PBEsol+DMFT gives orthorhombic NbVN2 (Imm2) (+2.4% uniaxial strain along [001], other dimensions held) a largest lasting moment of a d shell in the paramagnet of 0.079 μB, a largest instantaneous moment of a d shell of 1.672 μB and a mass enhancement of the quasiparticles of 1.206.
TPSS predicts that L12 Ni3Co (Pm-3m) has a density of states within about 0.2 eV of the Fermi level of 1.433 states/eV per atom, a mean Fermi velocity of 2.479 10⁵ m/s, a spin polarisation near the Fermi level of -79.45 % and a largest spin moment on one atom of 1.697 μB. Experiment gives Ni3Co (alloy, Fm-3m) an ordered moment of 1.9 μB (for Co, neutron diffuse scattering).
HSE06 predicts that rhombohedral Ca2Pd3Al (R-3m) has a volume of 19 Å³/atom.
r²SCAN predicts that monoclinic Lu3Bi2SbO6 (C2/m) has a density of 9.276 g/cm³, a mean distance to the nearest neighbour of 2.266 Å, a lattice constant a of 5.928 Å, a lattice constant b of 10.27 Å, a lattice constant c of 7.108 Å and a β of the conventional cell of 106.1 °.